- rhombohedral Hf₅C₄O [R3̄m], on the lattice of Ti5C4O: DFT (r2SCAN) bulk modulus B 505 GPa
- cubic PuCo₂ [Fd3̄m]: DFT (LDA) (remark: doubtful: the cell is unstable against strain in DFT) bulk modulus B 164 GPa
- La2CoSn [Pnma]: MACE-MPA-0 (machine-learned potential) bulk modulus B 44 GPa
- RhCoCdAl [F-43m]: DFT (PBEsol) bulk modulus B 178 GPa
- tetragonal MnPt₆Zn [P4/mmm]: SevenNet-0 (machine-learned potential) bulk modulus B 213 GPa
- orthorhombic Zn₃STe₂ [C222]: MACE-MPA-0 (machine-learned potential) bulk modulus B 56 GPa
- tetragonal Ta₃Cr₄ [I4/mmm]: DFT (PBEsol) bulk modulus B 241 GPa
- tetragonal IrRh₄ [I4/m]: SevenNet-0 (machine-learned potential) bulk modulus B 256 GPa
- orthorhombic tantalum monoboride [Pnma]: DFT (r2SCAN) bulk modulus B 301 GPa; vs observed: TaB (Cmcm): bulk modulus = 302 GPa (compression measurement)
- monoclinic TaRh [P2₁/m]: hybrid DFT (HSE06) bulk modulus B 251 GPa
- AlW4 [I4/m]: DFT (PBEsol) bulk modulus B 268 GPa
- hexagonal SrAgAs [P6̄m2]: hybrid DFT (HSE06) bulk modulus B 52 GPa
- rhombohedral AlBSb₂ [R3m]: DFT (PBEsol) bulk modulus B 68 GPa
- trigonal ordered HgS₀.₇₅Se₀.₂₅ [P3m1]: Stillinger-Weber (force field) bulk modulus B 64 GPa
- orthorhombic PbPtO₃ [Cmcm]: MACE-MPA-0 (machine-learned potential) bulk modulus B 83 GPa
- orthorhombic Sr₂PtPdPb₄ [Amm2]: PET-MAD-S 1.6 (machine-learned potential) bulk modulus B 44 GPa